Computed values

rubidium cobalt iodide Rb2CoI4 (P2_1/m)
functional: DFT-r2SCAN
ρ: 3.96 g/cc
energy relative to competing phases: -46 meV atom⁻¹
cohesive energy: 2.75 eV per atom
expt.: density = 4.02 g/cm³ (Sr2GeS4 type, single crystal, measured density)

tetraarsenic trisulfide (R3)
functional: DFT-r2SCAN
magnetic moment: 0.00 μ_B/atom

FeCl2 (C2/m)
functional: r2SCAN+U+rVV10
V/N: 21.6 Å³ per atom
expt.: FeCl2 (R-3m): volume = 21.91 Å³/atom (diffraction)

barium lanthanum cobalt oxide BaLaCo2O5 (P4/mmm)
functional: DFT-r2SCAN
heat of formation: -2.31 eV per atom

K2Ni(PO4)(OH) (P21/m)
functional: DFT-r2SCAN
heat of formation: -1.96 eV per atom

manganese cobalt copper antimonide Mn2CoCuSb2 (P-4m2)
functional: DFT-r2SCAN
heat of formation: -0.17 eV per atom

chromium manganese nitride CrMn3N (P4/mmm)
functional: DFT-PBE
ρ: 7.15 g/cc
energy relative to competing phases: 34 meV atom⁻¹
cohesive energy: 4.40 eV per atom
N(EF): 0.76 per eV per atom

geikielite (magnesium titanium trioxide)
functional: r2SCAN+U
heat of formation: -3.25 eV per atom
expt.: formation enthalpy = -1570 kJ/mol (298 K, Kubaschewski's thermochemical tables)

titanium iridium phosphide TiIrP (F-43m)
functional: DFT-r2SCAN
V/N: 16.0 Å³ per atom

ZnGa2GeN4 (P-42m)
functional: r2SCANh
computed minimum direct energy gap: 2.55 eV
ρ: 6.16 g/cc
energy relative to competing phases: 33 meV atom⁻¹
expt.: ZnGa2GeN4 (alloy, P63mc): band gap = 3.02 eV

BaPbNi2O6 (P312)
functional: DFT-r2SCAN
remark: the magnetic order is undecided
magnetic moment: 0.20 μ_B/atom

GeF2 (I-4)
functional: DFT-HSE06
computed band gap: 4.43 eV

RaCu2Si2 (I4/mmm)
functional: DFT-r2SCAN
magnetic moment: 0.00 μ_B/atom

YNi3 (R-3m)
functional: DFT-PBE
shear modulus: 53 GPa
Young's modulus E: 141 GPa

Fe4O5(OH)3 (Pm)
functional: r2SCAN+U
V/N: 9.2 Å³ per atom

magnesium iron arsenide MgFe2As (Cmcm)
functional: DFT-r2SCAN
V/N: 15.6 Å³ per atom